First-principles data

We ran r²SCAN+rVV10 on Bi2OSe2 (C2/m, no. 12) and found that its volume is 25.3 Å³/atom. We ran r²SCAN+rVV10 on BaSrLaBiO6 (P-1) and found that its volume is 16.3 Å³/atom. When NaGd4S5 (Immm) is calculated with r2SCAN, the volume is 22.0 Å³/atom. When Al3Si (Pm-3m, no. 221) is calculated with r²SCAN+rVV10, the volume is 15.3 Å³/atom. We ran r2SCAN on UMoC2 (Pnma, no. 62) and found that its volume is 12.7 Å³/atom. When it is measured, the volume is 12.54 Å³/atom (diffraction). We ran r²SCAN+rVV10 on CsGdCdTe3 (Cmcm, no. 63) and found that its volume is 37.3 Å³/atom. In the lab, it shows a volume of 37.29 Å³/atom (293 K, diffraction). We ran r2SCAN on Hf2TaSi2 (P4/mbm, no. 127) and found that its volume is 17.1 Å³/atom. When BaSr2Ti2O7 (I4/mmm, no. 139) is calculated with r2SCAN, the volume is 13.3 Å³/atom.